{"formula": "hexagonal O3TiZn", "case": "Ge(Ti), 1 out of 8", "xc": "r²SCAN", "substitutional energy [eV]": 4.80}
{"formula": "CaHfO3", "sg": "R-3, No. 148", "case": "(0001)-oriented surface, 10.1 Å thick", "xc": "PBEsol", "ionization potential [eV]": 4.25}
{"formula": "wurtzite-stannite Cu2GeMnS4", "xc": "PBEsol", "largest local magnetic moment (spin contribution) [μB]": 4.012, "lab value": "ordered moment 4.3 μB (for Mn, neutron diffraction)"}
{"formula": "CoNi2Ru", "sg": "R-3m, No. 166", "case": "(11-20)-oriented surface, 5.1 Å thick", "xc": "HSE06", "net spin moment [μ_B/atom]": 1.35}
{"formula": "SbSc2Se", "sg": "P-6m2, No. 187", "xc": "PBEsol", "average DOS within approximately ±0.4 eV of the Fermi level [states/eV per atom]": 0.527}
{"formula": "MnPd4", "sg": "I4/m", "case": "(001) surface, 7.8 Å film", "xc": "HSE06", "remark": "not the ground state", "net spin moment [μ_B/atom]": 1.10}
{"formula": "AgBaNaSe4Sn", "sg": "I-4, No. 82", "xc": "HSE06", "cell parameter a [angstrom]": 7.473, "cell parameter along the c axis [angstrom]": 8.421, "D_calc [g/cc]": 4.963, "mean distance to the closest neighbouring atom [angstrom]": 2.711, "minimum atomic pair distance r_min [angstrom]": 2.530}
{"formula": "RhSSb", "sg": "P213, No. 198", "case": "(001)-oriented surface, 12.0 Å thick", "xc": "r²SCAN+rVV10", "remark": "doubtful: it includes the strain energy of another functional's geometry", "specific surface energy [J/m^2]": 1.31}